DFT results

crystal  space group  functional  remark  volume [Å³/atom]  experimental value
full-Heusler InMnCu2  -  B3LYP  -  16.0  volume = 15.02 Å³/atom (diffraction)
TiS3  P2_1/m  DFT (r2SCAN)  -  19.3  volume = 18.12 Å³/atom (293 K, diffraction)
Ga2Ru  Fddd  r²SCAN0  -  13.7  -
rock-salt RbCl  Fm-3m  DFT (r2SCAN)  -  36.2  volume = 35.63 Å³/atom (diffraction)
WAl6Ca4O16  I-43m  DFT (r2SCAN)  -  15.2  volume = 14.85 Å³/atom (diffraction)
BiSeI  Pnma  MS2  -  33.9  volume = 32.34 Å³/atom (293 K, diffraction)
rhombohedral CsGeCl3  R3m  BLYP  it relaxed far from the starting structure  39.9  -
CdSiO3  P21/c  hybrid DFT (HSE06)  -  12.8  volume = 12.62 Å³/atom (293 K, diffraction)